Computed values

PET-MAD-S 1.6 (machine-learned potential) gives fluorite-type Ga2Pt (Fm-3m, no. 225) a cell volume per atom of 17.5 Å^3/atom. As measured, Ga2Pt (Fm-3m) has a volume of 17.21 Å³/atom (diffraction).
SevenNet-l3i5 (machine-learned potential) gives ZrPtGe (zirconium platinum germanide) (F-43m, no. 216) (uniaxial strain ε = -2% along [110]) a total energy per atom referenced to zero strain of 2.474 meV atom⁻¹ and a tension-positive uniaxial stress of -1.923 GPa.
GW (G0W0@PBEsol) gives AlN (F-43m) a theoretical band gap of 4.77 eV. In experiments on it, the band gap is 5.34 eV (zincblende).
DFT-PBE gives Nb3Sb (Pm-3n) (-2.4% uniaxial strain along [001]) a total energy per atom referenced to zero strain of 9.254 meV atom⁻¹ and a tension-positive uniaxial stress of -6.736 GPa.
DFT-PBEsol predicts that NiAs-type SnCu (P63/mmc) (+2.4% biaxial strain in the (0001) plane) has a cell volume per atom of 19.0 Å^3/atom. Measurements on unstrained SnCu (P63/mmc) find a volume of 19.33 Å³/atom (diffraction).
DFT-r2SCAN predicts that fluorite CdF2 (Fm-3m) has a cell volume per atom of 13.0 Å^3/atom. Experimentally, CdF2 (Fm-3m) has a volume of 13.03 Å³/atom (diffraction).
DFT-PBEsol gives Bi2YO4Cl (P4/mmm, no. 123) a lowest q = 0 optical phonon frequency ν_opt (minus sign if imaginary) of 56.76 cm^-1, an isotropic average of the lattice thermal conductivity tensor at room temperature of 7.208 W/m·K, an in-plane (⊥ c) lattice thermal conductivity at room temperature of 10.19 W/m·K and an average κL at room temperature (isotopically pure) of 7.230 W/m·K.
revTPSS predicts that GaAl2N3 (gallium aluminum nitride) (I4/mmm, no. 139) (uniaxial strain ε = +3% along [100]) has a cell volume per atom of 8.9 Å^3/atom.
r²SCAN+rVV10 gives defect chalcopyrite Ga2CdTe4 (remark: doubtful: it includes the strain energy of another functional's geometry) an E_form of -0.44 eV atom⁻¹.
DFT-PBEsol gives rock-salt KBr (Fm-3m) a mass per unit volume of 2.806 g/cc, an average distance from each atom to its closest neighbor of 3.278 Å, a lattice constant a of 6.556 Å and an average K-site bond length (6 nearest neighbors) of 3.278 Å. Experiment gives it a density of 2.75 g/cm³ (NaCl type, 293 K, X-ray) and a = 6.6 Å (NaCl type, 298 K).
DFT-PBE gives SnGe3O8 (Immm) an excess enthalpy over a mechanical mixture of P42/mnm SnO2 and P42/mnm GeO2 of 34.82 meV atom⁻¹.
DFT (LDA) predicts that intermetallic LiRuGa2 (Fm-3m, no. 225) has a B0 of 139 GPa.
DFT-r2SCAN predicts that Mo2AsB (P-6m2, no. 187) has a θD from the mean sound velocity of 550.3 K.
PBEsol on HSE06 bands with spin–orbit coupling predicts that ZnSe (zinc selenide) (P = 1 GPa) has an orientation-averaged electron mobility at room temperature of 817.6 cm² V⁻¹ s⁻¹ and a one-third of the trace of the hole mobility tensor at room temperature of 82.12 cm² V⁻¹ s⁻¹. Experiment gives ZnSe (F-43m) a hole mobility of 28 cm²/(V s) (300 K, undoped). Experiment gives ZnSe (F-43m) at ambient pressure an electron mobility of 0.054 m²/(V s) (300 K, Hall mobility, highest value).
PET-OMAD-S (machine-learned potential) gives TiTa2NbC4 (titanium tantalum niobium carbide) (I-4m2, no. 119) a lowest q = 0 optical phonon frequency ν_opt (minus sign if imaginary) of 130.8 cm^-1.
DFT-PBEsol predicts that B2 AgSc (Pm-3m, no. 221) has a resistivity ρ at 300 K of 22.1 μΩ-cm.